{"compound": "Be3AlPBi2", "space_group": "P-6m2", "method": "PET-MAD-S 1.6 (machine-learned potential)", "energy of formation [eV/atom]": 0.27}
{"compound": "W2Mo", "space_group": "Cmme", "system": "(001) biaxial strain, ε = +1.2%", "method": "EAM (force field)", "energy relative to the unstrained cell [meV/atom]": 7.208, "mean in-plane stress, positive in tension [GPa]": 5.951}
{"compound": "ottemannite Sn2S3", "space_group": "Pnma", "system": "(010) biaxial strain, ε = +2%", "method": "rVV10", "longest distance from Sn to its first shell of neighbours [Å]": 3.468, "strain normal to the (010) plane [%]": -0.966}
{"compound": "MgSiN2", "space_group": "P3m1", "method": "revPBE", "volume [Å³/atom]": 11.3}
{"compound": "YGaN2", "space_group": "P-4m2", "method": "LDA", "mean electron mass [m_e]": 0.23}
{"compound": "W3MoSe8", "space_group": "P63/mmc", "method": "PBE+D3(BJ)", "density [g/cm³]": 8.921, "mean distance to the nearest neighbour [Å]": 2.533, "lattice constant a [Å]": 6.562, "lattice constant c [Å]": 12.77}
{"compound": "24R-SiC", "space_group": "R3m", "method": "vdW-DF", "hole mass (harmonic mean over directions) [m_e]": 0.651, "measured": "SiC (alpha, wurtzite, P63mc): hole mass = 1 m_e (300 K)"}
{"compound": "BaCu2O2", "space_group": "I41/amd", "system": "-4.5% biaxial strain in the (100) plane", "method": "mBJ", "calculated smallest direct gap [eV]": 1.336}
{"compound": "Fe4Co", "space_group": "Fmmm", "system": "+6.75% shear, axes [100] and [010]", "method": "PBEsol", "mean distance to the nearest neighbour [Å]": 2.344, "shortest distance from Fe to its first shell of neighbours [Å]": 2.344, "longest distance from Fe to its first shell of neighbours [Å]": 2.497}
{"compound": "Cu2GaAlO4", "space_group": "P-3m1", "method": "r²SCAN", "mean electron mass [m_e]": 0.57}
{"compound": "MgZnSc4O8", "space_group": "F-43m", "method": "revPBE", "mean electron mass [m_e]": 0.62}
{"compound": "BiSbO4", "space_group": "Cmmm", "system": "+0.8% uniaxial strain along [010]", "method": "PBE", "remark": "without LO-TO splitting", "top optical phonon [cm-1]": 663, "measured": "unstrained BiSbO4 (C2/c): highest zone-centre phonon = 783 cm⁻¹ (powder, Raman)"}